First-principles data

With PET-OMAD-S (machine-learned potential), we obtain for ZrTi3O8 (I-42m) a mean atomic volume of 10.1 Å3/atom.

Calculations on the (100) surface plane of ordered Ge0.5Sn0.5O2 (Cmmm, #65) (9.8-Å-thick slab) with GGA-PBE yield a surface energy per unit area of 1.02 J m-2.

With GGA-PBEsol, we obtain for cubic double perovskite Sr2ZnWO6 an ε(0) of 52.1. As measured, Sr(Zn0.5W0.5)O3 (alloy, P21/c) has a static permittivity of 27.5 (ceramic, at microwave frequency).

With r²SCAN, we obtain for the (010) surface plane of gamma-Y2Si2O7 (P2_1/c, #14) (16.2-Å-thick slab) a CBM depth below vacuum of 1.91 eV.

With PET-MAD-S 1.6 (machine-learned potential), we obtain for a sheet of Zr2TeSSe2 (remark: doubtful: the cell and its end members may not have kept one structure) a mixing energy relative to isostructural ZrSSe and ZrTeSe sheets of -1.780 meV atom⁻¹.

With r²SCAN, we obtain for ordered Ta0.25Nb0.75O2 (C2/m, #12) (remark: doubtful: it includes the strain energy of another functional's geometry) a heat of formation of -2.70 eV per atom.

With WC, we obtain for fluorite-type PtSn2 (Fm-3m) a mean atomic volume of 22.9 Å3/atom. Measurements on PtSn2 (Fm-3m) find a volume of 22.19 Å³/atom (diffraction).

Calculations on the (110) surface plane of GaAs (8.0-Å-thick slab) with LDA yield a surface energy per unit area of 0.80 J m-2. Experiment gives it a surface energy of 0.73 J/m² (single crystal, (110) face, indentation bend fracture).

Calculations on the (010) surface of LiTaO3 (Cmcm) (7.5 Å film) with PW91 yield a work function Φ of 5.38 eV.

With GGA-PBEsol, we obtain for neutral O(i) in ordered MgS0.5Se0.5 (R3m, #160) (32-atom cell, chemical potentials of the pure elements) a formation energy E_f of -0.82 eV.

With MACE-MPA-0 (machine-learned potential), we obtain for neutral O(i) in β-ZrNCl (24-atom cell, chemical potentials of the pure elements) (remark: doubtful: it includes the strain energy of another functional's geometry) a formation energy E_f of 0.64 eV.

With GGA-PBEsol, we obtain for In substituting for Sn (site 2 of 2) in Ag3Cu3Sn2 (Pm) (12.5% In) an electronic density of states near the Fermi level (within about 0.4 eV) of 0.253 states/eV per atom.